Computed values

Crystal	Symmetry	Theory	Remark	Result	experiment
α-BaHf(PO₄)₂	-	HSE	-	theoretical minimum vertical gap between the valence and conduction bands 6.83 eV; ρ 4.64 g/cm³; energy above the lowest-energy combination of other phases -16 meV/atom	-
lithium carbonate (Li₂CO₃)	C2	r2SCAN+rVV10	-	theoretical minimum vertical gap between the valence and conduction bands 5.96 eV	Li2CO3 (C2/c): optical gap 7.5 eV (roughly, between 7.1 and 7.6 eV by the onset's assumed shape, at 295 K, by reflection electron energy loss spectroscopy)
KFe₂S₃	Cmcm	GGA-PBE	-	mean atomic volume 22.7 Å³/atom	volume 22.56 Å³/atom (diffraction)
AgMgO₂	I4/mcm	r²SCAN	-	mean atomic volume 12.1 Å³/atom	-
NaLu₂AuTe₄	R3m	HSE	-	theoretical minimum vertical gap between the valence and conduction bands 1.96 eV	-
cubic barium calcium tungstate	-	GGA-PBE	-	total magnetic moment per atom 0.00 μ_B/atom	-
RhIrO₄	P2₁/c	r²SCAN	metallic, and in good metals electrons carry most of the heat	Debye velocity v_D 3.65 km/s; maximum sound velocity over all directions 7.99 km/s; slowest speed of sound in any crystal direction 1.78 km/s; Z_ac (polycrystalline) 63.1 MRayl; Cahill's glass limit of the phonon thermal conductivity at room temperature 1.26 W m-1 K-1	-
Re₂NiAl₂	I4/mmm	r²SCAN	-	mean atomic volume 13.2 Å³/atom	-
K₂FeBr₄	P1̄	r2SCAN+U+rVV10	-	E_f -1.48 eV atom⁻¹	-
Eu2AlH6Cl	P-3m1	r²SCAN	-	mean atomic volume 14.3 Å³/atom	-
Li3UO4	I4/mmm	GGA-PBE	-	total magnetic moment per atom 0.00 μ_B/atom	-
TaCoB	Pnma	r²SCAN	-	rigidity modulus 175.3 GPa; elastic modulus (E) 438 GPa	-
TlCrF₄	C2/c	HSE	-	HSE06 band gap reduction on ferromagnetic spin alignment 0.61 eV; HSE06 energy gap of the FM spin configuration 3.90 eV	-
Fe₂O₂Cl	C2/m	r2SCAN+U	-	theoretical E_gap 1.13 eV	-
iron(II) oxide (FeO)	Pm3̄n	r2SCAN+U	-	E_f -1.28 eV atom⁻¹	FeO (wüstite, Fm-3m): formation enthalpy -272 kJ/mol, or -1.41 eV/atom (298.15 K, actual composition about Fe0.95O)
TbPd2CuIn2	P-3m1	GGA-PBE	-	compression modulus 95 GPa	-